WC predicts that Ba2ZrPbO6 [Fm-3m] (+0.5% uniaxial strain along [111]) has a theoretical electronic band gap of 2.35 eV.
DFT-LDA predicts that CsPbTlCl6 [P312] has a theoretical electronic band gap of 2.00 eV.
As measured, BaTa2O6 (orthorhombic) has a band gap of 4.1 eV. HISS predicts that BaTa2O6 [Pbam] has a theoretical electronic band gap of 5.22 eV.
HSE06 hybrid DFT gives TaHf3C4 [Pm-3m] a theoretical electronic band gap of 0.00 eV.
HSE12s predicts that Nb2CuCS2 [P3m1] has a theoretical electronic band gap of 0.00 eV.
When CoAs (Pnma) is measured, the band gap is 0 eV (metallic, no gap). PBEsol+DMFT predicts that MnP-type cobalt monoarsenide has a theoretical electronic band gap of 0.00 eV.
Measurements on BN (hexagonal (α-BN), P63/mmc) at ambient pressure find a band gap of 6.0 eV (approximate). AK13 gives boron nitride [Fmm2] (at 1 GPa) a theoretical electronic band gap of 4.63 eV.
Measurements on unstrained SiO2 (amorphous, fused silica) find a band gap of 9.0 eV (298 K). HSE06 hybrid DFT predicts that low cristobalite (silicon(IV) oxide) (+2% biaxial strain in the (100) plane) has a theoretical electronic band gap of 7.33 eV.
When Zn0.75Mg0.25S (alloy, P63mc) is measured, the band gap is 3.95 eV (film, 300 K, optical transmission). DD-r2SCANH gives MgZn3S4 [Amm2] a theoretical electronic band gap of 4.21 eV.
vdW-DF3-opt1 predicts that Rb2InBiBr6 [R3] (remark: doubtful: it relaxed to a cell whose proportions differ from the given one's by over 8%) has a theoretical electronic band gap of 1.38 eV.
r2SCAN+D3(BJ)-ATM predicts that In3Ga3Sb2P4 [Cm] has a theoretical electronic band gap of 0.43 eV.
DFT (PBEsol) predicts that Sn4Ge7Si [P3m1] (-2% biaxial strain in the (0001) plane) has a theoretical electronic band gap of 0.00 eV.
HSE06 hybrid DFT gives Al2S2Se [Imm2] a theoretical electronic band gap of 2.17 eV.
In the lab, HfSiO4 (amorphous) shows a band gap of 6.0 eV. DD-PBE0 predicts that HfSiO4 [P-421m] has a theoretical electronic band gap of 5.55 eV.
PBEsol+DMFT predicts that Ti3AuN [Pm-3m] (+3% biaxial strain in the (001) plane, other dimensions held) has a theoretical electronic band gap of 0.00 eV.
LDA+U predicts that PtNi3O6 [R3] has a theoretical electronic band gap of 0.40 eV.